First-principles data

| formula | space group | case | theory | remark | result | experiment |
|---|---|---|---|---|---|---|
| Li1 Mo1 Se2 | R$\bar{3}$m | - | GGA-PBEsol | doubtful: it relaxed to a cell whose proportions differ from the given one's by over 8% | density of states N(E) averaged over approximately E$_{F}$ ± 0.2 eV 0.647 states/eV per atom; ⟨v$_{F}$⟩ 3.201 10⁵ m/s | - |
| N3 Nb1 Ta2 | Cm | (001) in-plane biaxial strain of -2% | SevenNet-0 (machine-learned potential) | - | energy relative to the unstrained structure 15.09 meV atom⁻¹; average in-plane stress (tensile positive) -11.30 GPa | - |
| Mn3 O8 V1 | Pmmm | - | MACE-MPA-0 (machine-learned potential) | - | bulk elastic modulus 135 GPa | - |
| ZnMn2O4 | Imma | -0.5% biaxial strain in the (001) plane | MS2 | - | highest spin moment of any atom 4.188 Bohr magnetons | - |
| cubic SrTiO3 | Pm-3m | -0.8% uniaxial strain along [111] | rigid-ion Morse (force field) | without LO-TO splitting | highest-frequency Γ mode without LO–TO splitting 698 cm^-1 | unstrained SrTiO3 (cubic perovskite, Pm-3m): highest zone-centre phonon = 546.1 cm⁻¹ (single crystal, 300 K, FTIR reflectivity) |
| rammelsbergite (NiAs$_{2}$) | Pnnm | - | RPBE | - | average volume per atom 17.1 Å³/atom | volume = 16.29 Å³/atom (diffraction) |
| Ba3Y2O5F2 | I4/mmm | - | GGA-PBEsol | - | theoretical density 5.498 g cm⁻³; ⟨d$_{NN}$⟩ 2.375 angstrom; cell parameter a 4.374 angstrom; unit cell dimension c 22.35 angstrom; average nearest-neighbor distance at the 5-coordinate Y site 2.190 angstrom | - |
| Ni1 Ru1 Si2 Ta2 | R$\bar{3}$m | - | PET-OMat-S (machine-learned potential) | - | average volume per atom 16.6 Å³/atom | - |